At the rVV10 level, half-Heusler ZrNiSn (F-43m) shows a single-crystal elastic constant C33 of 222 GPa, a single-crystal elastic constant C44 of 65.2 GPa and a single-crystal elastic constant C66 of 65.2 GPa.
According to r2SCANh, jacobsite (MnFe2O4) has a single-crystal elastic constant C33 of 237 GPa, a single-crystal elastic constant C44 of 87.9 GPa and a single-crystal elastic constant C66 of 87.9 GPa.
According to PBE+D3, rock salt EuS has a single-crystal elastic constant C33 of 158 GPa, a single-crystal elastic constant C44 of 28.6 GPa and a single-crystal elastic constant C66 of 28.6 GPa. Experiment gives it a C44 of 27 GPa (ultrasonic velocity).
At the MS2 level, Ag (Fm-3m) shows a single-crystal elastic constant C33 of 144 GPa, a single-crystal elastic constant C44 of 55.3 GPa and a single-crystal elastic constant C66 of 55.3 GPa. When Ag (Fm-3m) is measured, the C44 is 46.1 GPa (fcc, 298 K).
According to HSEsol, L12 ZrRh3 (Pm-3m) has a single-crystal elastic constant C33 of 401 GPa, a single-crystal elastic constant C44 of 174 GPa and a single-crystal elastic constant C66 of 174 GPa.
At the B3LYP level, yttrium iron garnet (Y3Fe5O12) shows a single-crystal elastic constant C33 of 256 GPa, a single-crystal elastic constant C44 of 76.8 GPa and a single-crystal elastic constant C66 of 76.8 GPa. When it is measured, the C44 is 76.4 GPa (garnet, single crystal, 300 K).
According to AM05, NaCl-type LiBr has a single-crystal elastic constant C33 of 44.0 GPa, a single-crystal elastic constant C44 of 18.9 GPa and a single-crystal elastic constant C66 of 18.9 GPa. When it is measured, the C44 is 19.3 GPa (rocksalt).
According to DFT-PBE, CdSiP2 (I-42d) has a single-crystal elastic constant C33 of 100 GPa, a single-crystal elastic constant C44 of 52.9 GPa and a single-crystal elastic constant C66 of 49.8 GPa.
According to HSEsol, chalcopyrite AgGaS2 (I-42d) has a single-crystal elastic constant C33 of 87.5 GPa, a single-crystal elastic constant C44 of 29.5 GPa and a single-crystal elastic constant C66 of 36.7 GPa. Experiment gives it a C33 of 75.8 GPa (tetragonal, single crystal, 298 K), a C44 of 24.1 GPa (tetragonal, single crystal, 298 K) and a C66 of 31.4 GPa (average of published measurements).
According to SCAN, Ca3Cr2Si3O12 (Ia-3d) has a single-crystal elastic constant C33 of 316 GPa, a single-crystal elastic constant C44 of 87.3 GPa and a single-crystal elastic constant C66 of 87.3 GPa. When it is measured, the C44 is 84 GPa (uvarovite, garnet, single crystal, 298 K).
At the vdW-DF2 level, wulfenite (PbMoO4) (I41/a) shows a single-crystal elastic constant C33 of 85.8 GPa, a single-crystal elastic constant C44 of 25.0 GPa and a single-crystal elastic constant C66 of 34.1 GPa. In the lab, it shows a C33 of 92 GPa (wulfenite, 298 K), a C44 of 26.7 GPa (wulfenite, 298 K) and a C66 of 35.4 GPa (single crystal, 293 K).
According to r2SCAN+D3, Na3Li(SO4)2·6H2O (R3c) has a single-crystal elastic constant C33 of 62.0 GPa, a single-crystal elastic constant C44 of 15.3 GPa and a single-crystal elastic constant C66 of 17.6 GPa.
At the RPBE level, chalcopyrite CuGaSe2 (I-42d) shows a single-crystal elastic constant C33 of 75.8 GPa, a single-crystal elastic constant C44 of 37.0 GPa and a single-crystal elastic constant C66 of 37.1 GPa.
At the optB88-vdW level, A15 Nb3Sn shows a single-crystal elastic constant C33 of 219 GPa, a single-crystal elastic constant C44 of 21.9 GPa and a single-crystal elastic constant C66 of 21.9 GPa. As measured, it has a C44 of 39.6 GPa (single crystal, 300 K, 24.5 at.% Sn, ultrasonic).
At the PBE+D3 level, C16 Zr2Ni (I4/mcm) shows a single-crystal elastic constant C33 of 174 GPa, a single-crystal elastic constant C44 of 28.4 GPa and a single-crystal elastic constant C66 of 10.2 GPa. As measured, it has a C33 of 144.8 GPa (single crystal, 293 K), a C44 of 24 GPa (CuAl2 (C16) type) and a C66 of 9.66 GPa (single crystal, 293 K).
At the PBE0 level, layered perovskite Sr2RuO4 (I4/mmm) shows a single-crystal elastic constant C33 of 259 GPa, a single-crystal elastic constant C44 of 64.5 GPa and a single-crystal elastic constant C66 of 58.8 GPa. In experiments on Sr2RuO4 (I4/mmm), the C33 is 257.2 GPa (tetragonal layered perovskite, single crystal, 4 K, resonant ultrasound spectroscopy), the C44 is 69.5 GPa (tetragonal layered perovskite, single crystal, 4 K, resonant ultrasound spectroscopy) and the C66 is 65.5 GPa (tetragonal layered perovskite, single crystal, 4 K, resonant ultrasound spectroscopy).